Calculated properties

[DFT (PBEsol)] PtZrSi(110) slab (space group F-43m, no. 216), 8.6 Å film: γ_surf = 2.18 J/m2
[vdW-DF-cx] omega-phase Zr (remark: doubtful): Fermi velocity averaged over the Fermi surface = 3.013 10⁵ m/s
[PBE+D3(BJ)] Cd2AsCl(11-20) slab (space group R3m, no. 160), 6.6 Å film: electron affinity (EA) = 3.99 eV
[HSE06@PBE] WSSe (space group C2/m, no. 12), sheet, 1 layer: theoretical bandgap = 2.22 eV; vs measured: WSSe (P3m1): optical gap 1.89 eV (film, 1 layer, 4 K, reflectance contrast and photoluminescence)
[GFN1-xTB (tight binding)] PbSiGe3C5 (space group R3m): PbSi4C5–PbGe4C5 mixing energy (R3m endmembers as reference) = -31.37 meV per atom
[MACE-MPA-0 (machine-learned potential)] ordered Ga0.5Al0.5P (space group P-4m2, no. 115), Ge substitutional on Ga, 1 in 8: ΔE_sub = 1.22 eV
[MACE-MPA-0 (machine-learned potential)] BiScLi2S4(010) slab (space group C2/m, no. 12), 9.4 Å film: γ_surf = 0.58 J/m2
[DFT-LDA] ε-SnAg3(100) slab, 9.5 Å film: N(E) within ~0.2 eV of E_F = 0.269 states/eV per atom
[DFT (PBE)] ordered GaAs0.5Sb0.5(11-20) slab (space group R3m, no. 160), 8.3 Å film: valence band maximum below the vacuum level = 4.68 eV
[DFT-LDA] 4H-SnS2 (space group P63mc), sheet, 4 layers (remark: doubtful): valence band maximum below the vacuum level = 6.76 eV; vs measured: SnS2 (P-3m1): ionisation energy 6.54 eV
[PBE+D3(BJ)] TaMoS2Te2 (space group Cm): enthalpy of formation = -0.64 eV per atom
[PBE+D3(BJ)] VSn2S2Se4 (space group C2/m), sheet, 2 layers (remark: doubtful: the cells may differ in a second way, such as a distortion that only some of them made, so their differences needn't come from the stated change): N(E) within ~0.2 eV of E_F = 0.420 states/eV per atom, spin polarisation near the Fermi level = 61.27 %, maximum spin magnetic moment on a single atom = 1.025 μB